{"formula": "InTaF₆", "sg": "Fm3̄m", "xc": "r²SCAN+rVV10", "average volume per atom [Å³ per atom]": 25.1}
{"formula": "ScMn₂", "sg": "Cmcm", "xc": "DFT (r2SCAN)", "maximum local moment m_max [μ_B]": 3.37, "saturation magnetization [T]": 0.01, "modulus of the electron spin polarization P(EF) [%]": 25}
{"formula": "Zn₂AuAlS₄", "sg": "I4̄2m", "xc": "DFT (r2SCAN)", "average volume per atom [Å³ per atom]": 20.2}
{"formula": "brownmillerite Ca₂Al₂O₅", "xc": "DD-RSH-CAM", "calculated DD-RSH-CAM minimum direct gap minus fundamental gap [eV]": 0.00}
{"formula": "SrGa₂O(BO₃)₂", "sg": "R3̄c", "case": "(0001) slab", "xc": "r²SCAN+rVV10", "surface energy [J m⁻²]": 1.00}
{"formula": "thortveitite-type In₂Ge₂O₇", "expt.": "band gap 4.43 eV", "xc": "hybrid DFT (HSE06)", "calculated direct gap Eg^dir [eV]": 3.83, "calculated electronic band gap Eg with SOC included [eV]": 3.82}
{"formula": "Ga2Te3", "sg": "Cc", "case": "V on Ga's site", "xc": "the study of a defect (r²SCAN+rVV10, along one configuration coordinate)", "defect luminescence FWHM at 300 K [eV]": 0.24, "defect Huang-Rhys factor S": 14.1}
{"formula": "K₃GdI₆", "sg": "P2₁/c", "xc": "r²SCAN+rVV10", "crystallographic density Dx [g/cm3]": 4.03, "E_hull (compound itself excluded from the hull) [meV atom⁻¹]": 13, "cohesion energy [eV/atom]": 3.24}
{"formula": "Zr₄TiC₅", "sg": "R3̄m", "case": "(101̄10) slab, slab: large", "xc": "DFT (r2SCAN)", "ΔE_F* (r2SCAN) [eV]": -0.913}
{"formula": "Ga₇Ta₈ReF₄₈", "sg": "P1", "xc": "DFT (r2SCAN)", "bulk modulus K [GPa]": 9}
{"formula": "Mg₂CdS₃", "sg": "Fdd2", "xc": "a hybrid's calculation of manganese's light (HSE06 ΔSCF on r²SCAN+U's structure, scaled to measurement)", "Mn²⁺ photoluminescence (PL) energy [eV]": 2.214}
{"formula": "WAl₃₁Bi₁₆P₁₆", "sg": "C2", "xc": "r²SCAN+rVV10", "remark": "the magnetic order is undecided", "magnetic moment per atom [μB/atom]": 0.02}